Computed values

PET-OMAD-S (machine-learned potential) predicts that orthorhombic PbSiGe2 (space group Pmn2_1) (remark: without LO-TO splitting) has a highest zone-center phonon of 365 cm⁻¹.

MEAM (force field) predicts that orthorhombic Mn2Fe3 (space group Immm) (remark: without LO-TO splitting) has a highest zone-center phonon of 216 cm⁻¹.

MACE-MPA-0 (machine-learned potential) predicts that orthorhombic NiPtGeSi (space group Pmn2_1) (remark: without LO-TO splitting) has a highest zone-center phonon of 403 cm⁻¹.

PET-OMat-S+D3(BJ) (machine-learned potential) gives orthorhombic ordered Hg0.8Zn0.2Te (space group Imm2) (remark: without LO-TO splitting) a highest zone-center phonon of 174 cm⁻¹.

As measured, Cd0.2Hg0.8Te (alloy, F-43m) has a highest zone-centre phonon of 151.5 cm⁻¹ (film, 300 K, far-infrared reflectivity). DFT-PBEsol gives rhombohedral ordered Cd0.2Hg0.8Te (space group R3m) (remark: without LO-TO splitting) a highest zone-center phonon of 148 cm⁻¹.

MACE-MPA-0 (machine-learned potential) gives RuRhCoAl3 (space group Amm2) (remark: without LO-TO splitting) a highest zone-center phonon of 348 cm⁻¹.

DFT (LDA) gives trigonal Al2NP (space group P3m1) (remark: without LO-TO splitting) a highest zone-center phonon of 652 cm⁻¹.

DFT-PBE gives NbMo2 (space group Fmmm) (remark: without LO-TO splitting) a highest zone-center phonon of 229 cm⁻¹.